compound & space group & measured & functional & volume [Å³/atom] \\
\hline
orthorhombic LiNdS2 & Pmma & - & r2SCAN & 22.9 \\
BaZnSi & P63/mmc & volume 26.90 Å³/atom (diffraction) & PBE & 27.1 \\